First-principles data

HfTl2O2F2 (I4/mmm, no. 139) was studied in HSE06, where its average volume per atom equals 18.9 Å3/atom.

Within r2SCAN+rVV10, ZnTl2Br4 (Ibam, no. 72) is found to have an average volume per atom of 30.9 Å3/atom.

Within r2SCAN+D3, C2H4O2Se2 (P21) is found to have an average volume per atom of 14.9 Å3/atom.

Within r2SCAN, CsRbIn2F6 (R3) is found to have an average volume per atom of 20.1 Å3/atom.

LiFePdF6 (P-31c) was studied in r2SCAN, where its average volume per atom equals 11.3 Å3/atom.

LiMgNbVO4 (Pnma) was studied in r2SCAN, where its average volume per atom equals 9.5 Å3/atom.

NiLa2PbO6 (P2_1/c, no. 14) was studied in r2SCAN, where its average volume per atom equals 13.6 Å3/atom.

Within r2SCAN, Cr3Cs2S4 (Cm, no. 8) is found to have an average volume per atom of 27.4 Å3/atom.

RuBa2H6 (Fm-3m, no. 225) was studied in r2SCAN, where its average volume per atom equals 14.4 Å3/atom.

Within r2SCAN, Ho4OsZn3 (Cmmm) is found to have an average volume per atom of 21.3 Å3/atom.

UGaSr2O6 (P2_1/c, no. 14) was studied in r2SCAN, where its average volume per atom equals 13.5 Å3/atom.

MnRhSb (F-43m) was studied in r2SCAN+rVV10, where its average volume per atom equals 18.7 Å3/atom. When MnRhSb (F-43m) is measured, the volume is 19.34 Å³/atom (diffraction).